DFT results

PBEsol gives Hg5S3Se2 (I-4m2) (on the lattice of Cd5S3Se2) a Hill-averaged shear modulus GH of 13.59 GPa, a VRH Young's modulus of 38.08 GPa, a single-crystal elastic constant C11 of 88.98 GPa, a single-crystal elastic constant C12 of 45.11 GPa, a single-crystal elastic constant C13 of 59.47 GPa and a single-crystal elastic constant C33 of 72.80 GPa.
PBE predicts that Co8Ba3B6 (Fmmm) has a net spin moment of 0.0 μ_B/atom.
PBE gives tetragonal NaNbO3 (P4/mbm) (+2% biaxial strain in the (110) plane) an out-of-plane strain normal to (110) of -0.213 %.
PBEsol gives Hf3Sn2Ge5 (R3m) a density of states at the Fermi energy of 0.107 states/eV per atom.
SevenNet-0 (machine-learned potential) gives PbGeO4 (Cmmm) an E_form of -1.2 eV/atom.
PBE gives Ni5PtFe6 (P4/mmm) (+1.6% uniaxial strain along [110], other dimensions held) a density of states within about 0.4 eV of the Fermi energy of 0.810 states/eV per atom, a near-EF spin polarization of -53.96 %, a largest on-site spin moment of 2.744 μB, a strain energy Es of 2.208 meV/atom and a σ_uniaxial (tensile > 0) of 3.925 GPa.
r2SCAN gives a sheet of HfZrSn2Te8 (-1.5% biaxial strain in its plane) a density of states within about 0.2 eV of the Fermi energy of 0.304 states/eV per atom, a strain energy Es of 4.335 meV/atom and an average in-plane stress (tensile positive) of -0.921 N/m.
optB88-vdW gives MnCdSSe (Cm) (-1.5% biaxial strain in the (001) plane) a cell volume per atom of 25 Å³/atom.
SCAN predicts that cubic perovskite MnCsF3 (remark: doubtful: it includes the strain energy of another functional's geometry) has an E_form of -3.0 eV/atom.
rev-vdW-DF2 gives PbSiCSn (P3m1) an a-axis lattice constant of 3.280 Å, a lattice constant c of 26.02 Å, a crystal density of 7.521 g/cm³ and an average nearest-neighbour interatomic distance of 2.450 Å.
PBEsol gives InSc2YN4 (R3m) (remark: doubtful: it includes the strain energy of another functional's geometry) an E_form of -1.4 eV/atom.
r2SCAN predicts that GaIn3Te4 (I422) has an effective mass of electrons of 0.17 m_0.
LDA gives Pb8C7Ge (P3m1) a density of states within about 0.4 eV of the Fermi energy of 0.199 states/eV per atom.
PET-MAD-S 1.6 (machine-learned potential) gives Ga3InY2N6 (P31m) (-1% biaxial strain in the (0001) plane) a strain energy Es of 1.809 meV/atom and an average of the two in-plane principal stresses (tension taken as positive) of -2.132 GPa.
LDA predicts that Ti3MoN2 (Imm2) has an E_form of -1.4 eV/atom.
PET-OMAD-S+D3(BJ) (machine-learned potential) predicts that beta-SbO2 (C2/c) (-3% uniaxial strain along [100]) (remark: without LO-TO splitting) has a highest Γ-point phonon frequency of 764 cm^-1.
PBE predicts that Ta3Ge2Si4 (C2) (-1% uniaxial strain along [100]) has a maximum distance from Ta to its first-shell neighbors of 3.308 Å and a strain averaged over the two transverse directions of 0.177 %.
r2SCAN gives GaAlAsSb (P3m1) (+1.6% uniaxial strain along [0001]) a minimum optical phonon frequency ω_min at the Γ point (imaginary modes negative) of 59.43 cm^-1.
HSE06@PBE predicts that SnSiO4 (I-4) (+0.5% biaxial strain in the (110) plane) has a calculated electronic band gap of 5.1 eV.
PBEsol gives Pt4MgLi (P-6) a cell volume per atom of 15 Å³/atom.
r2SCAN+D3(BJ) predicts that Zn3Mg2O5 (Imm2) (-1.5% biaxial strain in the (001) plane) has an effective mass of electrons of 0.28 m_0.
r2SCAN gives SrS (Fm-3m) (on the lattice of SrSe) (remark: without LO-TO splitting) a highest Γ-point phonon frequency of 140 cm^-1. Experimentally, unstrained SrS (Fm-3m) has a zone-centre TO phonon of 185 cm⁻¹.
GFN1-xTB (tight binding) predicts that GeSi4C4Sn (P3m1) has a minimum optical phonon frequency ω_min at the Γ point (imaginary modes negative) of 62.49 cm^-1.
LDA gives Ti (Im-3m) (remark: doubtful) a cell volume per atom of 16 Å³/atom. In experiments on it, the volume is 17.68 Å³/atom (298 K, diffraction).
PBEsol predicts that InScYN3 (P3m1) (+1.6% biaxial strain in the (10-10) plane) has a calculated electronic band gap of 1.0 eV.
PBEsol gives GaIn4P5 (Imm2) (+3% uniaxial strain along [001]) a mh* (harmonic average over directions) of 0.116 m_0, a strain energy Es of 4.386 meV/atom and a σ_uniaxial (tensile > 0) of 2.012 GPa.
PBEsol predicts that AlIn3N3Sb (Pmm2) has a crystal density of 6.232 g/cm³, an average nearest-neighbour interatomic distance of 2.138 Å, an a-axis lattice constant of 3.648 Å, a unit-cell edge length b of 7.268 Å, a lattice constant c of 5.378 Å and a mean distance d_avg of the 4 nearest atoms from the N site of 2.169 Å.
MACE-MPA-0 (machine-learned potential) predicts that SiGe5N8 (R-3m) (+2.25% shear strain between [11-20] and [1-100]) has a strain energy Es of 2.743 meV/atom and a shearing stress of 3.946 GPa.
LAK gives NbTaLi2O6 (R3) (+0.8% biaxial strain in the (0001) plane) a mh* (harmonic average over directions) of 2.099 m_0, a strain energy Es of 0.573 meV/atom and an average of the two in-plane principal stresses (tension taken as positive) of 1.793 GPa.
PBE gives ScIn2N3 (Cmc21) (remark: doubtful) a mh* (harmonic average over directions) of 3.464 m_0.
SCC-DFTB (tight binding) predicts that open-framework Si (Si24) (Cmcm) has a Hill-averaged shear modulus GH of 49.57 GPa, a VRH Young's modulus of 124.5 GPa, an energy relative to the Ia-3 phase of -73.62 meV/atom, a Poisson's ratio (Voigt–Reuss–Hill average) of 0.256 and a HV (empirical estimate) of 7.485 GPa. Experimentally, Si (Fd-3m) has a Young's modulus of 161 GPa (polycrystal) and a Poisson's ratio of 0.22 (298 K). Experimentally, Si (diamond, Fd-3m) has a shear modulus of 67 GPa (298 K, in the (111) plane) and a Knoop hardness of 1150 kgf/mm² (300 K).
PBE gives NiCdO2 (R-3m) (-1.2% biaxial strain in the (0001) plane) an a-axis lattice constant of 3.134 Å, a lattice constant c of 15.86 Å, a crystal density of 7.502 g/cm³, an average nearest-neighbour interatomic distance of 2.188 Å, a minimum distance from Ni to its nearest neighbors of 2.129 Å and a maximum distance from Ni to its first-shell neighbors of 2.129 Å.